Computed values

| formula | symmetry | theory | heat of formation [eV atom⁻¹] | expt. |
|---|---|---|---|---|
| CaLi2 | No. 227 | r²SCAN | -0.02 | CaLi2 (P63/mmc): formation enthalpy -8.701 kJ/mol (solution calorimetry in liquid Sn) |
| AgBaAsSe3 | No. 12 | r2SCAN+rVV10 | -0.87 | - |
| ZnCo14Fe | No. 38 | r²SCAN | 0.03 | - |
| AuPdRb2O4 | No. 38 | r²SCAN | -0.91 | - |
| VNbO4 | No. 20 | r2SCAN+U | -2.77 | - |
| CrVGe | No. 62 | r²SCAN | -0.17 | - |
| C5H5CuN6O | No. 14 | r2SCAN+rVV10 | -0.02 | - |
| Zn2Au3 | No. 43 | r²SCAN | -0.20 | - |
| FeMnHf2 | No. 225 | r²SCAN | -0.05 | - |
| Al2Pt5Ni | No. 55 | r²SCAN | -0.71 | - |
| AgPt6Pd5 | No. 71 | r²SCAN | -0.02 | - |
| Np2PaRb3Se6 | No. 12 | r2SCAN+rVV10 | -1.71 | - |
| TiV5Fe6 | Cmmm | r²SCAN | -0.09 | - |
| C11H9CuIN3O | P-1 | r2SCAN+rVV10 | -0.01 | - |
| Cr2MoC | No. 63 | r²SCAN | 0.08 | - |
| AuSr2As2 | No. 12 | r2SCAN+rVV10 | -1.07 | - |
| SrY2PtO6 | P21/c | r²SCAN | -2.70 | - |
| RbZn3C4O12 | No. 155 | r²SCAN | -1.49 | - |
| Ra5SnI5 | C2/m | r2SCAN+rVV10 | -1.53 | - |
| VMnI6 | No. 12 | r2SCAN+U+rVV10 | -0.52 | - |
| PuTlGeS3 | No. 11 | r2SCAN+rVV10 | -1.06 | - |
| Cu4Mg2V6O21 | P1 | r²SCAN | -2.18 | - |
| HgCu2S | No. 122 | r²SCAN | -0.09 | - |
| Ga2Cu2PtPdTi2 | No. 115 | r²SCAN | -0.56 | - |